DFT results

Crystal & Symmetry & System & Functional & Remark & Result & measured \\
\hline
Sn2Pt2S7Se & Cm & - & PBE & - & mean atomic volume 23.3 A^3/atom & - \\
Sc2Co3Ga9 & Cmcm & - & PBE & - & max. atomic spin moment m$_s$ 0.000 Bohr magnetons & - \\
Sc2GaN3 & C2/m & -1% uniaxial strain along [100] & PBE & - & CBM effective mass 0.37 m_0 & - \\
ZnZr$_2$ & #139 & - & PET-OMat-S (machine-learned potential) & - & mean atomic volume 20.5 A^3/atom & - \\
2H-CuInO$_2$ & - & uniaxial [0001] strain of +2% & PBEsol & - & lowest q = 0 optical phonon frequency ν$_{opt}$ (minus sign if imaginary) 40.84 1/cm & - \\
WMoTe$_4$ & - & two-dimensional crystal & PBE & - & m$_h$* (harmonic average over directions) 0.535 m_0 & - \\
A15 Zr$_3$Au & - & - & PET-OMat-S (machine-learned potential) & without LO-TO splitting & top zone-centre optical mode 231 1/cm & - \\
CdZnO$_2$ & #156 & using the MgZnO$_2$ cell parameters & r2SCAN & - & calculated electronic band gap 0.40 eV & - \\
RuSi2 & Fm-3m & on the lattice of CoSi2 & LDA+SOC & - & average DOS within approximately ±0.2 eV of the Fermi level 0.581 states/eV per atom; ⟨v$_F$⟩ 6.487 10⁵ m/s & - \\
rocksalt GeSe & #225 & - & PBEsol & - & mean atomic volume 21.4 A^3/atom & GeSe (Pnma): volume 22.57 Å³/atom (diffraction) \\
ZnSiP$_2$ & #123 & - & MACE-MPA-0 (machine-learned potential) & - & mean atomic volume 15.4 A^3/atom & - \\
LuFe$_2$O$_4$ & #166 & (10$\bar{1}$0)-layered antiferromagnetic order & PBE & - & magnetization M 0.00 μB/atom & LuFe2O4 (charge-ordered layered rhombohedral-derived, R-3m): saturation moment per atom 0.4143 μB (magnetisation) \\